First-principles data

Q: What does PET-OMAD-S (machine-learned potential) give for B1 BaO?
A: The volume per atom is 21 A^3/atom.

Q: What does PET-OMAD-S (machine-learned potential) give for SiGe (P-6m2, no. 187)?
A: The volume per atom is 21 A^3/atom.

Measurements on Mg2Pb (Fm-3m) find a volume of 26.38 Å³/atom (293 K, diffraction).
Task: estimate the PET-OMAD-S (machine-learned potential) result for Mg2Pb (Fm-3m, no. 225).
Answer: volume per atom 27 A^3/atom

Experiment gives ZnSe (F-43m) a volume of 22.55 Å³/atom (diffraction).
Task: estimate the DFT (LDA) result for zinc blende ZnSe.
Answer: volume per atom 22 A^3/atom